Calculated properties

Formula & Symmetry & Case & Functional & Remark & Result & experimental value \\
\hline
FeCoNi & I4mm & +1% biaxial strain in the (100) plane & EAM (force field) & - & average volume per atom 11.3 Å³ per atom & - \\
CaPd2As2 & I4/mmm & -1.5% biaxial strain in the (001) plane & r2SCAN & without LO-TO splitting & highest Γ-point phonon frequency 241 cm-1 & - \\
MnNiF4 & Cmmm & - & PET-OMat-S (machine-learned potential) & - & Voigt–Reuss–Hill shear modulus 35.02 GPa; Young's modulus (Voigt–Reuss–Hill average) 93.45 GPa & - \\
SnGeSi2O8 & Cmm2 & -1% uniaxial strain along [100] & PBE & - & strain energy 1.359 meV/atom; applied uniaxial stress (σ > 0 for tension) -4.071 GPa & - \\
wurtzite InP & P6_3mc & - & PBE & - & average volume per atom 26.4 Å³ per atom & InP (F-43m): volume 25.27 Å³/atom (diffraction) \\
W2MoTaN4 & P3m1 & -2.4% uniaxial strain along [1-100] & PBEsol & - & average volume per atom 10.0 Å³ per atom & - \\
Rb2CaH4 & I4/mmm & -1% biaxial strain in the (110) plane & PET-MAD-S 1.6 (machine-learned potential) & without LO-TO splitting & highest Γ-point phonon frequency 1187 cm-1 & - \\
Sn2PbSi & R3m & on the lattice of Sn2GeSi & PBE & - & density of states N(E) averaged over approximately EF ± 0.2 eV 0.129 states/eV per atom & - \\
Pd3AgAuIn & P3m1 & - & PBE & - & average volume per atom 16.9 Å³ per atom & - \\
ordered Ta0.25Nb0.75N & Imm2 & +2.4% biaxial strain in the (001) plane & PBEsol & - & unit cell dimension a 3.026 Å; b 11.30 Å; c 5.042 Å; density 9.932 g cm⁻³; average nearest-neighbor distance 2.198 Å; shortest center-to-vertex distance in the Nb coordination polyhedron 2.201 Å & - \\
Cu2CdSnO4 & P-3m1 & at 3 GPa & PET-OMat-S+D3(BJ) (machine-learned potential) & - & average volume per atom 12.3 Å³ per atom & - \\
ordered Hf0.5Ti0.5Si & Pmmm & - & PBEsol & - & density 7.540 g cm⁻³; average nearest-neighbor distance 2.679 Å; unit cell dimension a 3.738 Å; b 3.839 Å; c 4.336 Å; mean distance d_avg of the 12 nearest atoms from the Hf site 2.812 Å & - \\
willemite-II Si3N4 & I-43d & - & PBEsol & - & formation energy per atom -1.17 eV/atom & Si3N4 (β, P63): formation enthalpy -827.8 kJ/mol \\
ordered Sn0.6Ge0.4 & P4/mbm & +1% uniaxial strain along [110] & r2SCAN & - & density of states N(E) averaged over approximately EF ± 0.2 eV 0.430 states/eV per atom; strain energy -0.109 meV/atom; applied uniaxial stress (σ > 0 for tension) 0.198 GPa & - \\
WS2 & P6_3/mmc & +0.8% biaxial strain in the (0001) plane & PBE+D3(BJ) & - & unit cell dimension a 3.179 Å; c 12.10 Å; density 7.776 g cm⁻³; average nearest-neighbor distance 2.413 Å; shortest center-to-vertex distance in the S coordination polyhedron 2.413 Å; maximum first-shell bond length around sulfur 2.413 Å & unstrained WS2 (2H, P63/mmc): a = 3.153, c = 12.323 Å (X-ray diffraction); unstrained WS2 (C7, P63/mmc): density 7.5 g/cm³ \\
Ca2MgPbGe2 & P-4m2 & P-4m2 order with 100% unlike pairs & PBEsol & - & density of states N(E) averaged over approximately EF ± 0.4 eV 0.407 states/eV per atom & - \\